Computed values

1. Ca3 O9 Si2 Zr1 in P2_1/c: revPBE+D3 cell parameter a 7.383 Å, cell parameter along the b axis 10.193 Å, lattice constant c 10.435 Å, interaxial angle β 91.12 degrees
2. Y-124 (Ba2YCu4O8): revPBE+D3 cell parameter a 3.890 Å, cell parameter along the b axis 27.102 Å, lattice constant c 3.834 Å [expt.: a = 3.842, c = 27.235 Å (orthorhombic Y124, Ammm, ceramic, Ammm setting, X-ray diffraction, on the paper's own axes)]
3. Eu1 F2 in Fm-3m: RPBE cell parameter a 5.996 Å [expt.: a = 5.84 Å (powder diffraction)]
4. beta-brass (CuZn): LDA cell parameter a 2.870 Å [expt.: a = 2.94 Å (β', B2, phase below 450 °C)]
5. B4 C1 in Cm: r2SCAN+D3 cell parameter a 8.728 Å, cell parameter along the b axis 5.579 Å, lattice constant c 5.030 Å, interaxial angle β 118.77 degrees
6. 1T-HfTe2 in P-3m1: r2SCAN+D4 cell parameter a 3.992 Å, lattice constant c 6.844 Å [expt.: a = 3.95, c = 6.66 Å (hexagonal)]
7. Ge2 Na2 Se6 Zn1 in I4/mcm: SCAN cell parameter a 7.825 Å, lattice constant c 18.796 Å [expt.: a = 7.757, c = 18.734 Å (293 K, diffraction)]
8. BaMn2As2 in I4/mmm: BLYP cell parameter a 4.185 Å, lattice constant c 13.716 Å [expt.: a = 4.169, c = 13.473 Å (tetragonal ThCr2Si2-type, single crystal, 293 K, single-crystal x-ray diffraction)]